Formula & Space group & Case & Method & Result & lab value \\
\hline
monoclinic Zn3Ni2Mn4O12 & C2/c, no. 15 & - & r²SCAN+U & mean atomic volume 10.3 Å³ per atom & - \\
Sr3SnS4 & Cmmm & - & r²SCAN+rVV10 & K0 56 GPa & - \\
tetragonal ScAsTe & P4/nmm, no. 129 & (001)-oriented surface & r²SCAN+rVV10 & work function φ 5.87 eV & - \\
B2 MnZn & Pm-3m & - & DFT-r2SCAN & mean atomic volume 14.1 Å³ per atom & volume 14.47 Å³/atom (diffraction) \\